Calculated properties

r²SCAN predicts that niobium germanide (Nb₃Ge) [P4/mmm, tetragonal] has a ΔHf of -0.32 eV per atom.
r²SCAN predicts that ZnAlON [Pca21] has a density of 4.61 g/cm³, an energy above the lowest-energy combination of other phases of 9 meV/atom and a cohesive energy (E_coh) of 4.86 eV per atom.
r²SCAN predicts that Rb₃Ba₅TiNb₃O₁₇ [P1, triclinic] has a compression modulus of 51 GPa.
r²SCAN gives KPt5 [P6/mmm] a calculated band gap of 0.00 eV.
r²SCAN predicts that the (001) facet of scheelite-type WBaO₄ has a surface energy per unit area of 0.45 J/m^2.
r²SCAN gives Hf₃C₂Sb₂ [R3̄m, rhombohedral] a density of 10.00 g/cm³, an energy above the lowest-energy combination of other phases of 2 meV/atom, a cohesive energy (E_coh) of 6.45 eV per atom and a density of states at the Fermi level of 0.17 per eV per atom.
r²SCAN, against HSE06's band edges gives the v_O defect in orthorhombic TiY₂O₅ [Pnma, orthorhombic] a depth of the V_O donor level below the conduction band edge of 1.31 eV and an ionisation energy of the defect's deepest level with respect to the closer band edge of 1.51 eV.
r²SCAN gives the (010) surface of CuAu5 [Imm2] a workfunction of 5.09 eV.
r²SCAN gives the v_S× defect in calcium molybdenum sulfide (CaMo₃S₄) [P1̄, triclinic] a vacancy-induced change in total magnetic moment of 0.00 μ_B.
r²SCAN+U gives HgMnWO6 [P312] a magnetic moment of 0.33 Bohr magnetons per atom.
r²SCAN predicts that the (101̄1) facet of iron aluminum silicide (Fe₄AlSi₃) [R3, rhombohedral] (remark: on the FeAl side of (10−11), N next to Al and Fe, H to Fe) has a r²SCAN barrier height ΔE‡ for dissociating adsorbed NH₃ of 0.81 eV and a r2SCAN transition-state energy for NH₃ dissociation of -0.09 eV.
r²SCAN predicts that YZrAl intermetallic [I4/mmm, tetragonal] has a largest atom-resolved magnetic moment of 0.23 μ_B, a μ_0M_s of 0.09 T, an abs(P(EF)) of 40 % and an energy of the lowest non-ferromagnetic order relative to the ferromagnetic state of 7 meV per magnetic atom.
r²SCAN gives the (001) surface of Ti9O2N8 [C2/m] a workfunction of 3.35 eV.
r²SCAN+rVV10 gives InMgAsTe [P3m1, trigonal] an atomic volume of 30.5 A^3/atom.
When FeSe2 (marcasite-type orthorhombic, Pnnm) is measured, the bulk modulus is 121.6 GPa (single crystal, 300 K, single-crystal X-ray microdiffraction in diamond anvil cell). r²SCAN+rVV10 gives cubic FeSe₂ a compression modulus of 130 GPa.
r²SCAN+rVV10 predicts that CuLiSiS₃ [Cc, monoclinic] has an elastic shear modulus of 28 GPa and a Young's modulus E of 74 GPa.